DFT results

Co2CuAg [No. 156]; PET-OMat-S (machine-learned potential); elastic constant C44 38.50 GPa; Poisson's ratio (Hill average) 0.334; longitudinal speed of sound in a polycrystal 4.779 km/s; transverse speed of sound in a polycrystal 2.385 km/s; elastic Debye temperature 339.1 K
GeSiO4 [No. 14]; DFT (LDA); calculated band gap 2.79 eV
InGaAl2N4 [No. 156], +1% uniaxial strain along [1-100]; DFT-PBEsol; mean electron mass 0.20 electron masses
TaGe [No. 194]; DFT-r2SCAN; mean Fermi velocity 5.379 10⁵ m/s
AuVTe2 [No. 164]; PET-OMat-S (machine-learned potential) (remark: not the ground state); energy of formation -0.12 eV per atom
corundum-type Ga2O3, at 3 GPa; mBJ; calculated smallest direct gap 4.912 eV [lab value: Ga2O3 (corundum, R-3c) at ambient pressure: smallest direct gap 5.32 eV]
Zr2O3S [No. 25]; DFT-PBE; mean electron mass 0.67 electron masses
As2Pd [No. 139]; PBE+D3(BJ); density 8.352 g/cm³; mean distance to the nearest neighbour 2.705 Å; lattice constant a 2.989 Å; lattice constant c 11.41 Å; mean distance from the As site to its 4 nearest neighbours 2.705 Å [lab value: As2Pd (Pa-3): density 7.9 g/cm³]
rock-salt CuCl; RPBE; volume 18.2 Å³ per atom [lab value: CuCl (P63mc): volume 21.25 Å³/atom (diffraction)]
Y4BiAsO4 [No. 12], -4.5% uniaxial strain along [010]; DFT-PBEsol; volume 18.4 Å³ per atom
SrSnS3 [No. 160]; DFT (LDA) (remark: doubtful: it includes the strain energy of another functional's geometry); energy of formation -0.91 eV per atom
MgSnO2 [No. 11], +0.5% uniaxial strain along [010]; DFT-PBEsol; longest distance from Mg to its first shell of neighbours 2.018 Å; mean transverse strain -0.098 %